{"formula": "monoclinic Ba₃SrCaO₅", "sg": "Cm", "xc": "PBEsol", "volume [Å³ per atom]": 19}
{"formula": "monoclinic MgBe₃O₄", "sg": "Cm", "xc": "LDA", "volume [Å³ per atom]": 8}
{"formula": "trigonal RbMgSbCl₆", "sg": "P312", "xc": "AM05", "volume [Å³ per atom]": 32}
{"formula": "orthorhombic WPd₂", "sg": "Immm", "xc": "EAM (force field)", "volume [Å³ per atom]": 16}
{"formula": "Pb2SnSTe2", "sg": "P3m1", "case": "-1.6% biaxial strain in the (0001) plane", "xc": "r²SCAN+rVV10", "volume [Å³ per atom]": 30}
{"formula": "TaNb3AsBi3", "sg": "Pmm2", "case": "+2.4% uniaxial strain along [010]", "xc": "optPBE-vdW", "volume [Å³ per atom]": 22}
{"formula": "hexagonal KNbSe₂", "sg": "P6₃/mmc", "expt.": "volume = 22.34 Å³/atom (diffraction)", "xc": "r2SCAN", "volume [Å³ per atom]": 23}
{"formula": "trigonal ScAu₂AgGa₂", "sg": "P-3m1", "xc": "PBEsol", "volume [Å³ per atom]": 17}
{"formula": "monoclinic ordered Hf₀.₇₅Ti₀.₂₅O₂", "sg": "C2/m", "case": "-1.6% equibiaxial strain in (001)", "xc": "r2SCAN", "volume [Å³ per atom]": 12}
{"formula": "ZrVNb2N4", "sg": "P3m1", "xc": "MACE-MPA-0 (machine-learned potential)", "volume [Å³ per atom]": 11}
{"formula": "hexagonal Mo₂BSi", "sg": "P6₃/mmc", "xc": "SG4", "volume [Å³ per atom]": 13}
{"formula": "Pt2CoNiCu2Al4", "sg": "Cm", "xc": "WC", "volume [Å³ per atom]": 14}
{"formula": "cubic ordered NiSn₀.₅Ge₁.₅", "sg": "Pn-3m", "xc": "PBEsol", "volume [Å³ per atom]": 16}
{"formula": "orthorhombic Pt₂PdGa", "sg": "Fmmm", "xc": "HSE06", "volume [Å³ per atom]": 15}
{"formula": "orthorhombic LaGaAl₃", "sg": "Fmm2", "xc": "HISS", "volume [Å³ per atom]": 21}
{"formula": "cubic antiperovskite Ca₃GeO", "sg": "Pm-3m", "expt.": "volume = 21.14 Å³/atom (diffraction)", "xc": "SOGGA", "volume [Å³ per atom]": 20}
{"formula": "hexagonal Zr₂ZnAgIn₂", "sg": "P-6m2", "xc": "HISS", "volume [Å³ per atom]": 20}
{"formula": "inverse perovskite Sr₃PbO", "case": "-1% equibiaxial strain in (110)", "expt.": "unstrained Sr3PbO (Pm-3m): volume = 27.32 Å³/atom (diffraction)", "xc": "PBEsol", "volume [Å³ per atom]": 26}
{"formula": "orthorhombic ordered Cd₀.₅Zn₀.₅Te", "sg": "Pmm2", "case": "-2% equibiaxial strain in (001)", "xc": "PET-OMat-S (machine-learned potential)", "volume [Å³ per atom]": 32}
{"formula": "monoclinic Y₂Ag₂Se₃S", "sg": "Cm", "xc": "HSE06", "volume [Å³ per atom]": 26}
{"formula": "tetragonal CaNbNO₂", "sg": "I4cm", "xc": "optB88-vdW", "volume [Å³ per atom]": 13}
{"formula": "monoclinic InGa₃N₃As", "sg": "Cm", "case": "+3% equibiaxial strain in (010)", "xc": "PBEsol", "volume [Å³ per atom]": 15}
{"formula": "tetragonal K₂HgGeSe₄", "sg": "I-42m", "xc": "r²SCAN+SOC", "volume [Å³ per atom]": 28}
{"formula": "LuNiAs", "sg": "P63/mmc", "xc": "r2SCAN", "volume [Å³ per atom]": 17}
{"formula": "monoclinic Nb₂Ru₂CN₃", "sg": "P2/m", "xc": "r2SCAN", "volume [Å³ per atom]": 10}
{"formula": "BiSb3Te4Br4", "sg": "Cm", "xc": "HSE06+D3(BJ)", "volume [Å³ per atom]": 32}
{"formula": "monoclinic Pb₅SnS₆", "sg": "C2/m", "xc": "r2SCAN", "volume [Å³ per atom]": 26}
{"formula": "WMoSn", "sg": "I4/mmm", "case": "+1% biaxial strain in the (001) plane", "xc": "HSE06", "volume [Å³ per atom]": 19}
{"formula": "trigonal Sn₂SSeTe₂", "sg": "P3m1", "case": "-1% equibiaxial strain in (0001)", "xc": "optB86b-vdW", "volume [Å³ per atom]": 27}
{"formula": "monoclinic Cd₂SnSe₂Te", "sg": "C2/m", "xc": "LDA", "volume [Å³ per atom]": 25}
{"formula": "Ga7N3SbAs3", "sg": "R3", "xc": "HSE06", "volume [Å³ per atom]": 18}
{"formula": "Si2Sb2Te3Se3", "sg": "P1", "xc": "r²SCAN+D3(BJ)", "volume [Å³ per atom]": 29}